Stillinger-Weber (force field) gives Zn3SeTe2 (C222) (+1.5% biaxial strain in the (001) plane) (remark: doubtful: it relaxed to a cell whose proportions differ from the given one's by over 8%) a cell volume per atom of 25.2 Å^3/atom.
mBEEF gives Fe2Au6Li (C2/m) a magnetic moment of 0.74 Bohr magnetons per atom.
DFT-PBEsol predicts that TaFeNi2 (P4/mmm) has a magnetic moment of 0.20 Bohr magnetons per atom.
optB88-vdW gives V2Se3Te (R3m) (on the lattice of Mo2Se3Te) a magnetic moment of 0.31 Bohr magnetons per atom.
DFT-PBEsol predicts that Hf3NbCN3 (Amm2) (-0.5% biaxial strain in the (001) plane) has a cell volume per atom of 11.3 Å^3/atom.
HSE06+D3(BJ) gives P2S3 (P21/c) (remark: doubtful: it includes the strain energy of another functional's geometry) a formation energy of -0.26 eV atom⁻¹. Experimentally, P2S3 (phase not stated) has a formation enthalpy of -19.2 kcal/mol (298 K).
DFT-PBEsol gives Co2NiPd (P21/m) a cell volume per atom of 11.6 Å^3/atom.
DD-RSH-CAM predicts that C7H4Br2O (P21/m) (-1.5% biaxial strain in the (010) plane) has a theoretical energy band gap of 3.98 eV.
DFT-PBEsol gives Hf5Mn4Cu (P4/mmm) (+2.4% uniaxial strain along [110]) an electron spin polarization in an energy window around EF of -36.25 % and an axial stress under uniaxial loading (tensile positive) of 3.331 GPa.
DFT (LDA) gives VRuCoIn (P4mm) a density of states N(E) averaged over approximately EF ± 0.2 eV of 1.016 states/eV per atom, a mean Fermi velocity ⟨vF⟩ of 1.293 10⁵ m/s, an electron spin polarization in an energy window around EF of 26.65 % and a maximum atom-resolved spin moment of 0.748 μ_B.
DFT-HSE06 predicts that Fe4Ir2GaGe (P-4m2) has a theoretical energy band gap of 0.00 eV.
SevenNet-0 (machine-learned potential) gives Cu8Ti3 (C2/m) a cell volume per atom of 13.0 Å^3/atom.
DFT-PBEsol predicts that Sc2Ti2Ni7Pd5 (I-42m) (+3% biaxial strain in the (001) plane) has a cell volume per atom of 13.4 Å^3/atom.
DFT-HSE06 predicts that MnBi2O6 (P-31m) (on the lattice of MgBi2O6) has a maximum atom-resolved spin moment of 3.280 μ_B.
DFT-PBEsol predicts that In2BiS4 (Imma) (+4.5% uniaxial strain along [010]) has a cell volume per atom of 25.4 Å^3/atom.
TPSS gives SnPtS3Te (P3m1) (remark: doubtful: it includes the strain energy of another functional's geometry) a formation energy of -0.19 eV atom⁻¹.
DFT-HSE06 gives Mg3Al2P4 (C2/c) (at 1.5 GPa) an a-axis length of 12.09 Å, a b of 8.516 Å, a lattice constant c of 6.746 Å, a ρ of 2.398 g/cm^3, an avg. NN distance rNN of 2.421 Å and a shortest center-to-vertex distance in the Al coordination polyhedron of 2.340 Å.
DFT-PBEsol gives BaSr2MgAs2O (I4mm) a conduction-band effective mass of 0.14 m0.
DFT-PBEsol gives Fe2YO (Imma) (remark: doubtful) a formation energy of -0.56 eV atom⁻¹.
DFT-PBEsol predicts that TaIr3 (Pmmn) has a theoretical energy band gap of 0.00 eV.
DFT-r2SCAN predicts that fcc Fe (Fm-3m) has a magnetic moment of 2.82 Bohr magnetons per atom. In the lab, Fe (fcc, Fm-3m) shows a saturation moment per atom of 2.5 μB (film, metastable fcc, epitaxial, high-spin, lattice constant 3.65 A).
DFT-r2SCAN predicts that Na2LiCa6N3Te3 (C2/m) has a hole effective mass mh* harmonically averaged over directions of 0.449 m0.
DFT-HSE06 gives B2 RuGa (Pm-3m) (-1.5% biaxial strain in the (001) plane) a cell volume per atom of 13.2 Å^3/atom. Experiment gives unstrained RuGa (Pm-3m) a volume of 13.64 Å³/atom (diffraction).
PET-OMAD-S (machine-learned potential) predicts that CdBe4S2Se3 (Imm2) has a lowest ω_opt(Γ) (< 0 if imaginary) of 55.61 1/cm.
N12 predicts that KTlCl2 (R-3m) has a formation energy of -1.43 eV atom⁻¹.
DFT (LDA) gives MoWIr4In2 (P4/mmm) a theoretical energy band gap of 0.00 eV.
DFT-HSE06 predicts that NdCuPb (P63/mmc) (remark: not the ground state) has a cell volume per atom of 24.5 Å^3/atom.
DFT-HSE06 gives CaBi2GeO6 (R3) (remark: doubtful: it includes the strain energy of another functional's geometry) a formation energy of -1.70 eV atom⁻¹.
DFT-HSE06 predicts that Ni2CuSn4 (R-3m) has a formation energy of -0.18 eV atom⁻¹.
PBEsol+DMFT predicts that FeSbO4 (I41md) has a largest long-lived d-shell local moment in the paramagnetic state of 4.709 μ_B and an instantaneous d-shell moment (maximum over sites) of 4.736 μ_B.
PBEsol+DMFT gives LaCrCl2F4 (I4/mmm) (-1% biaxial strain in the (001) plane) a largest long-lived d-shell local moment in the paramagnetic state of 2.948 μ_B and an instantaneous d-shell moment (maximum over sites) of 3.058 μ_B.
MACE-MPA-0 (machine-learned potential) predicts that FePt6Pd (I4/mmm) has a Voigt–Reuss–Hill shear modulus of 76.57 GPa, a Hill-averaged Young's modulus of 207.3 GPa, a highest zone-center phonon frequency of the computed cell of 208.5 1/cm, an isotropic Poisson ratio (VRH) of 0.353, a polycrystalline P-wave velocity of 4.321 km s⁻¹ and a speed of sound (shear waves, polycrystal) of 2.057 km s⁻¹.